[DFT (r2SCAN)] KCuSe (P6_3/mmc), point defect v_{Cu}⁰, μ_Cu at the Cu-rich limit: defect formation energy = -0.33 eV
[DFT-PBEsol] alpha-molybdenum monoboride: heat of formation = -0.57 eV atom⁻¹; vs observed: formation enthalpy -103.9 kJ/mol, or -0.5384 eV/atom (powder, 298 K)
[DFT (r2SCAN)] Ba2LaBiO6 (C2/m): depth of the in-gap state of the self-trapped hole = 1.76 eV, self-trapping energy of the hole polaron = 0.557 eV
[r²SCAN+rVV10] NiAgSn2 (P-3m1): heat of formation = -0.09 eV atom⁻¹
[DFT (r2SCAN)] Hf3CuGa3 (113) (C2/m): surface energy per unit area = 1.85 J/m2
[r²SCANh] NiIn8As7S32 (C2): heat of formation = -0.29 eV atom⁻¹
[DFT (r2SCAN)] Co3Pb5Ge (010) (C2/m): vacuum work function = 4.10 eV
[TASK] ZrTi2O6 (P1): calculated direct–fundamental bandgap difference (TASK) = 0.00 eV